Calculated properties

Calculations on ordered Mg0.5Hg0.5O (R-3m) with r²SCAN+rVV10 yield a density ρ of 8.12 g/cc, an E_compound − E_competing phases of 1 meV atom⁻¹ and a cohesive energy of 3.80 eV per atom.
With r²SCAN, we obtain for the (110) surface of LaScCu2 (P4/mmm) a surface energy γ of 1.0 J/m².
Calculations on PdAg10Sb (C2/m) with GGA-PBEsol yield a volume of 17 Å³ per atom.
With r²SCAN, we obtain for AcPtSi (I4_1md) a volume of 24 Å³ per atom.
Calculations on LaHCl (R-3m) with r²SCAN+rVV10 yield a density ρ of 4.37 g/cc, an E_compound − E_competing phases of -28 meV atom⁻¹, a cohesive energy of 4.31 eV per atom and a D(E_F) of 0.15 per eV per atom.
Calculations on catangasite (Ca3Ga3TaSi2O14) with r²SCAN yield a magnetic moment per atom of 0.0 μ_B/atom.
With VASP (PBEsol with hybrid band edges), we obtain for Si:Al ([Al] = 10^18 cm⁻³) grown at 700 °C a log₁₀(p/cm⁻³) of 17.93, an E_A − E_V of 0.0327 eV and a supersaturation Δμ of -0.0602 eV.
With r²SCAN, we obtain for AcPd2B (Cmcm) a density ρ of 9.01 g/cc, an E_compound − E_competing phases of 274 meV atom⁻¹, a cohesive energy of 4.95 eV per atom and a D(E_F) of 0.53 per eV per atom.
With VASP (RPBE), we obtain for the bimetallic Cu/Ir(111) surface subjected to +2% strain at a temperature of 110 °C a d-band centre (ε_d) of -2.06 eV, a minimum site-exchange energy with the second layer of 0.77 eV, an adsorbate–substrate stretch frequency of on-top CO of 401 1/cm and an adsorbed CO coverage of 0.010 ML.
Calculations on PbGeO3(0001) (R-3) (against: CdTe) with HSE06, with the vacuum from r²SCAN+rVV10 yield an ionization energy I from DFT-HSE06 of 5.20 eV and an electron affinity χ calculated with HSE06 of 1.33 eV.
With HSE06, we obtain for CsMgCl3 (P63/mmc) a computed bandgap of 6.8 eV. Experimentally, it has a band gap of 8.5 eV.
With r²SCAN with spin-orbit coupling, ΔSCF scaled to measurement, we obtain for cryolite-type Na3ScCl6 a Bi³⁺ A-band absorption energy of 3.75 eV.
Calculations on the (103) surface of SrPd2Si2 (I4/mmm) with r²SCAN+rVV10 yield a surface energy γ of 1.1 J/m².
Calculations on SnS, doped with 10^20.15 cm⁻³ Na, grown at 400 °C with anion share 0.9 with VASP (PBEsol with hybrid band edges) yield a log₁₀(p/cm⁻³) of 20.15, an E_A − E_V of 0.00140 eV, a log₁₀ solid solubility (cm⁻³) of 19.97 and a supersaturation Δμ of 0.0659 eV.
With r²SCAN+rVV10, we obtain for TlSc2InS4(0001) (P-6m2) (another cut) (remark: may be polar) a surface energy γ of 0.8 J/m².
Calculations on Hf3Mo(311) (Fm-3m) (another cut) with r²SCAN+rVV10 yield a surface energy γ of 2.3 J/m².